Calculated properties

## IrCu (P4/nmm)
DFT-PBEsol results
V/N: 12.8 Å³/atom

## Pd$_{13}$Ni$_2$ (No. 2)
DFT-PBEsol results
V/N: 14.1 Å³/atom

## GaIn2N3 (Imm2)
DFT-r2SCAN results
V/N: 14.1 Å³/atom

## Mg$_3$Au$_2$In (No. 123)
DFT-PBEsol results
V/N: 19.1 Å³/atom

## FrLi$_3$S$_2$ (No. 164)
PET-MAD-S 1.6 (machine-learned potential) results
remark: doubtful: it relaxed to a cell whose proportions differ from the given one's by over 8%
V/N: 33.4 Å³/atom

## Cu$_2$ZnSiTe$_4$ (No. 1)
DFT-PBEsol results
V/N: 26.0 Å³/atom

## SrMgAg (P4/nmm)
DFT-r2SCAN results
V/N: 28.5 Å³/atom

## Pt6In8Si (R-3)
DFT-r2SCAN results
V/N: 19.5 Å³/atom

## Y2Lu2S3O4 (Amm2)
DFT-PBEsol results
V/N: 16.0 Å³/atom

## LaZnSi (No. 22)
MACE-MPA-0 (machine-learned potential) results
V/N: 22.4 Å³/atom

## BeGeAs2 (I-42d)
DFT-HSE06 results
V/N: 19.7 Å³/atom

## CaCdO$_2$ (No. 123)
DFT-PBEsol results
V/N: 14.2 Å³/atom

## Sn$_2$S$_3$Se (No. 8)
rev-vdW-DF2 results
V/N: 23.9 Å³/atom

## YMoO$_4$ (No. 141)
r2SCAN+rVV10 results
V/N: 14.1 Å³/atom

## Cr$_2$InCl$_6$ (No. 162)
DFT-PBEsol results
V/N: 25.4 Å³/atom

## Ba$_3$AlN$_3$ (No. 176)
DFT-PBEsol results
V/N: 22.3 Å³/atom

## RaAg$_2$SiSe$_4$ (No. 23)
PET-MAD-S 1.6+D3(BJ) (machine-learned potential) results
remark: doubtful
V/N: 27.0 Å³/atom

## Ac$_4$CuAg$_3$O$_4$SeS$_3$ (No. 8)
MACE-MPA-0 (machine-learned potential) results
V/N: 20.3 Å³/atom

## CdZn$_4$STe$_4$ (No. 8)
DFT-PBEsol results
V/N: 27.3 Å³/atom

## MgSe$_2$ (No. 12)
MACE-MPA-0 (machine-learned potential) results
V/N: 25.2 Å³/atom

## Ir$_2$CuPd (No. 22)
DFT-PBEsol results
V/N: 13.5 Å³/atom

## CsAgBr3 (I4/mmm)
DFT-r2SCAN results
V/N: 32.5 Å³/atom

## strontium zinc oxide (SrZnO$_2$) (No. 33)
MACE-MPA-0 (machine-learned potential) results
V/N: 16.4 Å³/atom
expt.: SrZnO2 (Pnma): volume = 13.90 Å³/atom (diffraction)

## Sc2ZrS (C2/m)
MACE-MPA-0 (machine-learned potential) results
V/N: 21.8 Å³/atom

## TlSe-type KInS2 (I4/mcm)
DFT-r2SCAN results
V/N: 25.6 Å³/atom
expt.: KInS2 (C2/c): volume = 27.91 Å³/atom (diffraction)

## HgZn3SSe3 (Cm)
Stillinger-Weber (force field) results
V/N: 23.3 Å³/atom

## WGe2 (P6222)
optB88-vdW results
V/N: 15.8 Å³/atom

## CoNi$_2$Au$_3$Sn$_6$ (No. 12)
DFT-r2SCAN results
V/N: 19.4 Å³/atom

## Rh$_4$Ni$_2$In$_2$BC (No. 139)
HSE03 results
V/N: 12.9 Å³/atom

## Mg$_4$ScSe$_5$ (No. 139)
DFT-PBEsol results
V/N: 20.2 Å³/atom

## alpha-CTa$_2$ (No. 164)
DFT-PBEsol results
V/N: 13.6 Å³/atom
expt.: volume = 13.77 Å³/atom (293 K, diffraction)

## Sc$_4$AsP$_2$Se (No. 123)
DFT-PBEsol results
V/N: 18.8 Å³/atom